formula & symmetry & system & theory & remark & result & expt. \\
\hline
BaGa$_{2}$GeS$_{6}$(010) surface & No. 1 & - & r2SCAN & - & E$_{surf}$ 0.46 J m⁻² & - \\
wurtzite InP & - & - & HSE06+D3 & - & formation energy per atom -0.29 eV per atom & InP (F-43m): formation enthalpy -70.2 kJ/mol (298 K, tin solution calorimetry) \\
CuHg$_{2}$InS$_{4}$ & No. 82 & - & r2SCAN & - & crystal density 6.27 g/cc; energy relative to competing phases 10 meV atom⁻¹; cohesive energy (E$_{coh}$) 2.80 eV per atom & - \\
RuCuGa$_{2}$(110) surface & No. 225 & - & the study of adsorption in HSE06 (starting from r2SCAN's structures) & - & energy of hydrogen adsorption with the Heyd–Scuseria–Ernzerhof (HSE06) functional -0.43 eV; energy of nitrogen adsorption with the Heyd–Scuseria–Ernzerhof (HSE06) functional 1.34 eV; E$_{ads}$(H) − E$_{ads}$(N) (HSE06) -1.772 eV & - \\
Cu$_{2}$SnSe$_{2}$S & No. 9 & no spin & r2SCAN & - & formation energy per atom -0.37 eV per atom & - \\
CaC$_{2}$O$_{2}$N$_{2}$ & No. 161 & - & HSE06 & - & calculated minimum direct energy gap 5.15 eV & - \\
olivine-type Ca$_{2}$SiSe$_{4}$ & - & - & HSE06 & - & calculated minimum direct energy gap 3.46 eV; calculated fundamental gap including spin–orbit effects 3.42 eV & - \\
AuCu3-type ScIn3 & Pm-3m & dilute Ba solute & r2SCAN & - & E$_{sol}$(Ba_Sc) -0.71 eV; enthalpy of solution of Ba substituting for Sc at the solubility limit 1.56 eV; ΔV per Ba-for-Sc substitution 29.0 Å3; solute–vacancy binding energy of Ba substituting for Sc -0.05 eV & - \\
Hf$_{2}$GeSiO$_{8}$(001) surface & No. 82 & - & band alignment (HSE06, as a correction to r2SCAN) & - & electron barrier height Φ$_{e}$ from cubic SiC calculated with HSE06 1.97 eV; HSE06 valence band offset (hole barrier) from cubic SiC 2.28 eV; HSE06 barrier height min(Φ$_{e}$, Φ$_{h}$) from SiC (cubic) for the most stable surface orientation 1.97 eV & - \\
Li$_{2}$ZnSnS$_{4}$(001) surface & No. 121 & - & r2SCAN+rVV10 & may be polar & E$_{surf}$ 1.38 J m⁻² & - \\
YBi$_{15}$O$_{24}$ & No. 6 & - & r2SCAN+rVV10 & - & net spin moment 0.00 μ_B/atom & - \\
Ru$_{2}$Ir$_{5}$(0001) surface & No. 166 & another cut & r2SCAN & - & work function φ 5.64 eV & - \\
FeAs$_{2}$O$_{6}$ & No. 162 & - & r2SCAN+U & - & crystal density 5.47 g/cc; energy relative to competing phases -22 meV atom⁻¹ & - \\
α-GeTe & No. 160 & - & r2SCAN+rVV10 & - & crystal density 6.11 g/cc; cohesive energy (E$_{coh}$) 3.32 eV per atom & density 6.14 g/cm³, cohesive energy 589 kJ/mol (heats of formation) \\
Ti$_{2}$CuSb$_{3}$(001) surface & No. 115 & - & PBEsol & - & E$_{surf}$ 0.84 J m⁻² & - \\
HfNb$_{6}$Mo$_{2}$(203) surface & No. 12 & - & r2SCAN & - & E$_{surf}$ 2.36 J m⁻² & - \\
cryolite-type Na$_{3}$YCl$_{6}$ & - & - & HSE06 & - & calculated E$_{gap}$ 6.67 eV & - \\
LaTe$_{3}$ & No. 63 & - & r2SCAN+rVV10 & - & formation energy per atom -1.25 eV per atom & - \\
Mn$_{2}$RuSi & No. 119 & - & r2SCAN & - & net spin moment 0.00 μ_B/atom & - \\
Zr$_{3}$TaN$_{4}$ & No. 187 & neutral vacancy on the nitrogen sublattice (V$_{N}$), N-rich & r2SCAN & - & ΔE$_{f}$ 2.09 eV & - \\
CaHf$_{4}$N$_{5}$ & No. 87 & - & r2SCAN & - & G 176 GPa; modulus of elasticity 426 GPa & - \\
Ag$_{2}$BeSnTe$_{4}$ & No. 82 & carriers: holes & HSE06 & - & minimum effective mass of holes over all directions at the HSE06 level 0.41 m0; HSE06 hole effective mass along the heaviest direction 0.53 m0; assured valence-band density of states effective mass at the HSE06 level 0.53 m0; hole Fermi surface complexity factor (HSE06) 1.2; assured hole complexity factor calculated with the HSE06 hybrid functional 1.2; minimum vertical separation between the two highest valence bands near the VBM (HSE06) 0.00 eV & - \\
Sr$_{3}$Sn$_{2}$Se$_{7}$ & No. 14 & - & r2SCAN+rVV10 & - & formation energy per atom -1.38 eV per atom & - \\
SbB$_{3}$O$_{6}$ & No. 5 & - & G0W0@r2SCAN & - & calculated G0W0 band gap 6.56 eV & - \\
NdNi2Si & Cmcm & - & r2SCAN & −0.86 eV on another face & E$_{ads}$(H) from r2SCAN -0.633 eV & - \\
BaNiO2 & Cmcm & - & r2SCAN+U & - & calculated minimum direct energy gap 1.71 eV & - \\
μ-Nb$_{7}$Fe$_{6}$(0001) surface & - & - & r2SCAN & - & adsorption energy of the undissociated H$_{2}$O molecule with the r²SCAN meta-GGA -0.84 eV & - \\
MgZr$_{2}$O$_{5}$ & No. 63 & - & HSE06 & - & calculated minimum direct energy gap 6.23 eV; calculated fundamental gap including spin–orbit effects 6.10 eV; crystal density 4.44 g/cc; energy relative to competing phases 32 meV atom⁻¹ & - \\
AgCuCdSiSe4 & I-4 & - & r2SCAN & - & formation energy per atom -0.45 eV per atom & - \\
Tl$_{2}$AsSe(111) surface & No. 123 & - & r2SCAN & - & E$_{surf}$ 0.22 J m⁻² & - \\
Ba2MgMoO6 & Fm-3m & (100) surface & r2SCAN & - & E$_{surf}$ 1.17 J m⁻² & - \\
Ni$_{2}$TiIn(311) surface & No. 225 & no spin & PBEsol & - & E$_{surf}$ 2.06 J m⁻² & - \\